First-principles data

Q: What does r²SCAN+rVV10 give for Cd30SnSe16S16 (Cm, no. 8)?
A: The net magnetic moment is 0.00 μB/atom.

Q: What does HSE06, as a correction to r²SCAN+rVV10 give for a (131)-oriented LiMgCoO3 surface (C2/m, no. 12)?
A: The ionisation energy by HSE06 is 6.06 eV and the electron affinity by HSE06 is 1.78 eV.

Task: estimate the DFT (r2SCAN) result for Hf2CoBi (P4/nmm, no. 129).
Answer: volume 21.8 Å³/atom

Task: estimate the r²SCAN+rVV10 result for a (01-1)-oriented Li3AgZn2In2Al2S10 surface (P1, no. 1) (remark: may be polar).
Answer: surface energy 0.73 J/m2

Task: estimate the DFT (r2SCAN) result for a (110)-oriented Ni5Zn8 surface (I-43m, no. 217) (remark: on (110), next to Ni).
Answer: barrier to splitting gaseous H2O in r2SCAN 0.29 eV, barrier to splitting adsorbed H2O in r2SCAN 0.74 eV, transition-state energy for splitting H2O in r2SCAN 0.29 eV and energy of H2O's fragments side by side in r2SCAN -1.03 eV

Task: estimate the DFT (r2SCAN) result for a (0001)-oriented CaCoSi2 surface (R-3m, no. 166).
Answer: adsorption energy of whole NH3 in r2SCAN -0.78 eV

Q: What does r²SCAN+rVV10 give for K9Sb3H5F (P4mm)?
A: The net magnetic moment is 0.00 μB/atom.

Q: What does DFT (r2SCAN) give for the (101) surface of YNiSn (Pnma)?
A: The adsorption energy of H by r2SCAN is -0.99 eV, the adsorption energy of NH2 by r2SCAN is -1.34 eV and the adsorption energy of H less that of NH2 by r2SCAN is 0.35 eV.

Q: What does DFT (r2SCAN) give for Ti19N20 (P4/mmm)?
A: The formation energy is -1.86 eV/atom.

Q: What does DFT (r2SCAN) give for B-Ho2O3?
A: The bulk modulus is 165 GPa.
When Ho2O3 (Ia-3) is measured, the bulk modulus is 155 GPa (powder, equation of state).

Task: estimate the DFT (r2SCAN) result for TiW2Au (P42/mmc, no. 131).
Answer: volume 16.1 Å³/atom

Q: What does HSE06, as a correction to r²SCAN+U+rVV10 give for the (100) surface of Ni3(Se2O7)(SeO4)2 (C2/m)?
A: The ionisation energy by HSE06 is 9.79 eV and the electron affinity by HSE06 at the most stable face is 5.63 eV.

Q: What does DFT (r2SCAN) give for a (10-10)-oriented AcCo2Al9 surface (P6/mmm, no. 191) (no spin)?
A: The surface energy is 1.37 J/m2.

Q: What does DFT (r2SCAN) give for PbLu15Ti16O56 (Cm, no. 8)?
A: The density is 7.33 g/cm³, the energy above competing phases is 23 meV/atom and the cohesive energy is 6.94 eV/atom.

Task: estimate the DFT (r2SCAN) result for a (0001)-oriented Hf4N5 surface (R-3m, no. 166).
Answer: adsorption energy of whole H2O in r2SCAN -0.53 eV

Task: estimate the DFT (r2SCAN) result for a (0001)-oriented LiBaLaMoO6 surface (R3, no. 146).
Answer: surface energy 0.66 J/m2